DFT results

Task: estimate the GGA-PBEsol result for a neutral Se vacancy (next to 3 Ga) in a sheet of InGaSe2 (48-atom cell).
Answer: CBM depth below vacuum 4.17 eV

Task: estimate the r2SCAN+rVV10 result for a (11-20)-oriented surface of δ-tungsten mononitride (8.6-Å-thick slab).
Answer: mean density of states in a window of roughly ±0.2 eV centred on EF 0.454 states/eV per atom

Task: estimate the PBEsol+D3 result for defect chalcopyrite cadmium selenogallate.
Answer: formation enthalpy -0.61 eV/atom

Task: estimate the LDA result for Mo4W in I4/m, #87.
Answer: volume 15.1 Å³ per atom

Task: estimate the LDA result for YCl in R-3m.
Answer: mean density of states in a window of roughly ±0.2 eV centred on EF 1.579 states/eV per atom and average band velocity magnitude at EF 0.929 10⁵ m/s

Task: estimate the GGA-PBEsol result for Al2B3N5 in Imm2.
Answer: static k value 9.3

Task: estimate the revPBE result for CrB-type nickel monoboride.
Answer: mean density of states in a window of roughly ±0.2 eV centred on EF 0.283 states/eV per atom and average band velocity magnitude at EF 4.793 10⁵ m/s

Q: What does GGA-PBE give for AlTaO4 (aluminium tantalate) in Cmc2_1, #36?
A: The lattice constant a is 3.637 Å, the lattice constant b is 16.11 Å, the lattice constant c is 5.020 Å, the density is 6.141 g/cm3, the avg. NN distance rNN is 1.852 Å and the average distance d_avg from Ta to the 5 nearest atoms is 1.960 Å.
Measurements on AlTaO4 (alumotantite, Pbcn) find a density of 7.47 g/cm³.

Q: What does LDA give for a two-dimensional structure of TiPbCl6 in R3, #146 (2 layers thick) (remark: doubtful: the cells may differ in a second way, such as a distortion that only some of them made, so their differences needn't come from the stated change)?
A: The ionisation energy is 7.74 eV.

Task: estimate the SCAN result for rock-salt MgSe in Fm-3m (remark: doubtful: it includes the strain energy of another functional's geometry).
Answer: formation enthalpy -1.43 eV/atom
In experiments on MgSe (Fm-3m), the formation enthalpy is -293 kJ/mol (powder, tabulated experimental enthalpy).

Task: estimate the r²SCAN result for a (110)-oriented surface of Lu2Si2O7 (lutetium disilicate) in C2/m, #12 (15.9-Å-thick slab).
Answer: CBM depth below vacuum 2.22 eV

Task: estimate the MACE-MPA-0 (machine-learned potential) result for MoNb2TiSi8 in C222, #21.
Answer: formation enthalpy -0.52 eV/atom

Task: estimate the PET-OMat-S (machine-learned potential) result for the (110) surface of Zr2TiN3 in I4/mmm (4.5 Å film).
Answer: γ_surf 1.18 J/m²

Task: estimate the GGA-PBE result for a (10-10)-oriented surface of Ti2ZrN3 in P-3m1, #164 (5.3-Å-thick slab).
Answer: work function φ 4.05 eV

Q: What does GGA-PBE give for NiAs-type vanadium monophosphide?
A: The lattice constant a is 3.138 Å, the lattice constant c is 6.264 Å, the density is 5.092 g/cm3, the avg. NN distance rNN is 2.395 Å and the minimum atomic pair distance r_min is 2.395 Å.
Experiment gives it a = 3.18, c = 6.22 Å (NiAs type) and a density of 5 g/cm³ (specific gravity).

Q: What does revPBE give for Sc2Sn2Te5 in Cm, #8?
A: The hole conductivity effective mass (directional harmonic mean) is 0.218 mₑ.